monoclinic gallium(III) sulfide, +1.2% isotropic strain within the (001) plane by r2SCAN meta-GGA => volume 22 Å³ per atom [observed: unstrained Ga2S3 (Cc): volume 21.34 Å³/atom (294 K, diffraction)]
Sc2InSe [R3m], on the lattice of Sc2InS by optB88-vdW => D(E) averaged from about 0.2 eV below to about 0.2 eV above EF 0.672 states/eV per atom, average band velocity magnitude at EF 3.259 10⁵ m/s
Sc3Zr2Co2 [C2/m, #12], at 12 gigapascals by r2SCAN meta-GGA => a 10.67 Å, b 3.131 Å, c-axis length 8.047 Å, mass per unit volume 5.937 g/cc, ⟨dNN⟩ 2.506 Å, shortest bond length from Co to its first coordination sphere 2.469 Å
gamma-selenium dioxide [Pmc21, #26], (001) plane strained biaxially by -3%, remaining dimensions unchanged by HSE06+D3(BJ) => computed band-gap energy 5.2 eV
TaZn3 [I4/mmm] by r2SCAN meta-GGA => volume 15 Å³ per atom
ordered Ba0.5Sr0.5O2 [C2/m, #12], at 12 gigapascals by evGW@r2SCAN => energy at which optical absorption first reaches 10 per micrometre 8.999 eV, optical reflectivity at a wavelength of 589 nm 8.772 %, n(589 nm) 1.842, extinction coefficient κ (λ = 589 nm) 0.000, n(193 nm) 2.089, extinction coefficient κ (λ = 193 nm) 0.017
CsBe4As3 [P4/mmm] by r2SCAN meta-GGA => bulk modulus 50 GPa
Lu3ZnN [P4/mmm, #123] by DFT (PBEsol) => mass per unit volume 10.82 g/cc, ⟨dNN⟩ 2.466 Å, a 3.373 Å, c-axis length 8.153 Å, Lu-site bond distance averaged over the first neighbor shell 2.366 Å
InBi (indium bismuthide) [P4/nmm, #129] by HSE12 (remark: doubtful: the k-mesh, or the interpolation on it, may be too coarse) => D(E) averaged from about 0.2 eV below to about 0.2 eV above EF 0.100 states/eV per atom
Ta4V5 [P-3m1, #164], in the unit cell of Ta4Nb5 by SevenNet-0 (machine-learned potential) => Voigt–Reuss–Hill shear modulus 20.49 GPa, E_Hill 57.11 GPa, second-order elastic constant C11 110.6 GPa, second-order elastic constant C12 73.41 GPa, second-order elastic constant C13 76.71 GPa, second-order elastic constant C33 133.4 GPa
Hf4GaO8 [F-43m, #216], -1% isotropic strain within the (001) plane by r2SCAN meta-GGA => mass per unit volume 7.819 g/cc, ⟨dNN⟩ 2.132 Å, shortest bond length from O to its first coordination sphere 2.107 Å, distance from O to its farthest first-shell neighbor 2.332 Å, lattice strain Δd/d0 of the (001) planes 1.328 %
ordered InAl0.5Ga0.5Se3 [R3m, #160], under uniaxial strain of -1.5% in the [11-20] direction by r2SCAN+D3(BJ) => computed band-gap energy 1.0 eV